First-principles data

MS-B86bl gives trigonal Sb2GaN2As in P3m1, No. 156 an atomic volume of 19.1 Å³/atom. DFT-PBEsol predicts that tetragonal HfCuGe in P4/nmm, No. 129 has an atomic volume of 15.6 Å³/atom. PET-MAD-S 1.6+D3(BJ) (machine-learned potential) predicts that Sr3Ca2ZnN3Cl3 in Cm has an atomic volume of 19.9 Å³/atom. DFT (LDA) predicts that ReB2-type ruthenium diboride in P6_3/mmc, No. 194 has an atomic volume of 8.6 Å³/atom. Experimentally, RuB2 (Pmmn) has a volume of 8.97 Å³/atom (diffraction).